DFT results

[DFT (r2SCAN)] CrNb2O3 (P4/mmm): energy of formation = -2.05 eV per atom
[DFT (r2SCAN)] VB2 (R-3m): energy of formation = -0.68 eV per atom [expt.: VB2 (P6/mmm): formation enthalpy = -212.1 kJ/mol (298 K, solute-solvent drop calorimetry)]
[hybrid DFT (HSE06)] Ca3Ta4O12F2 (R-3m): energy of formation = -3.25 eV per atom
[DFT (r2SCAN)] CuSbTe (I41md): energy of formation = 0.02 eV per atom
[DFT (PBEsol)] Hf7SnB12Sb (P3m1): energy of formation = -0.94 eV per atom
[DFT (r2SCAN)] Ta13Sn2C12 (P-3m1): energy of formation = -0.61 eV per atom
[DFT (r2SCAN)] ZrNbSi2SbSe (P4/nmm): energy of formation = -0.82 eV per atom
[DFT (r2SCAN)] CuMnS2 (C2/m): energy of formation = -0.63 eV per atom
[DFT (r2SCAN)] V4Cr2Tc3 (P-3m1): energy of formation = -0.28 eV per atom
[r2SCAN+U] WO3 (P2/c): energy of formation = -2.19 eV per atom [expt.: WO3 (P21/c): formation enthalpy = -200 kcal/mol]
[DFT (r2SCAN)] CaLaTh2N4 (P2/m): energy of formation = -1.64 eV per atom
[r2SCAN+rVV10] CdCm2Se4 (Fd-3m): energy of formation = -1.63 eV per atom
[DFT (r2SCAN)] SrLa2Cu2O7 (I4mm): energy of formation = -2.40 eV per atom
[r2SCANh] RaCa7W8O32 (P-4): energy of formation = -2.83 eV per atom
[DFT (r2SCAN)] CsHf4O7N (Cm): energy of formation = -3.28 eV per atom
[hybrid DFT (HSE06)] La7ScTi8Sb8O48 (P312): energy of formation = -2.68 eV per atom
[DFT (r2SCAN)] Si3As2H6 (I-43m): energy of formation = -0.02 eV per atom
[DFT (r2SCAN)] La2Cu3O2 (P-3m1): energy of formation = -1.74 eV per atom
[r2SCAN+rVV10] LiGaTe2 (P-4m2): energy of formation = -0.69 eV per atom
[DFT (r2SCAN)] Ca2MgScAlSiO8 (P21/m): energy of formation = -3.35 eV per atom
[DFT (r2SCAN)] Co2AlGe (Fm-3m): energy of formation = -0.27 eV per atom
[DFT (r2SCAN)] Re5B2P (I4/mcm): energy of formation = -0.09 eV per atom
[DFT (PBEsol)] Ti11Ta9Ge6C16Sb2 (R-3m): energy of formation = -0.71 eV per atom
[DFT (r2SCAN)] Hf8HgZn2C6Bi (Pmm2): energy of formation = -0.79 eV per atom